DFT results

When titanium monosilicide [F-43m, no. 216] (at 12 GPa) is calculated with DFT-r2SCAN, the volume is 21 Å³ per atom. We ran DFT-PBE on LuLaIr6B4 [P6/mmm, no. 191] (-1.5% uniaxial strain along [0001]) and found that its volume is 14 Å³ per atom. We ran MACE-MPA-0 (machine-learned potential) on Mg2Pd [P6222] and found that its volume is 19 Å³ per atom. When WMoO6 [P21] (+0.75% uniaxial strain along [100]) is calculated with SevenNet-0 (machine-learned potential), the volume is 14 Å³ per atom. When PbHfO2S [Pmm2, no. 25] (at 16 GPa) is calculated with DFT-PBEsol, the volume is 15 Å³ per atom. We ran SevenNet-l3i5 (machine-learned potential) on Mg3Ag4In [R-3m] (+1% biaxial strain in the (0001) plane) and found that its volume is 19 Å³ per atom. As measured, unstrained CdO (Fm-3m) has a volume of 12.94 Å³/atom (diffraction). We ran DFT-PBEsol on cadmium(II) oxide [Fm-3m, no. 225] (+0.8% uniaxial strain along [110]) and found that its volume is 13 Å³ per atom. When AuGaNBr [R3m, no. 160] is calculated with DFT-PBEsol, the volume is 17 Å³ per atom.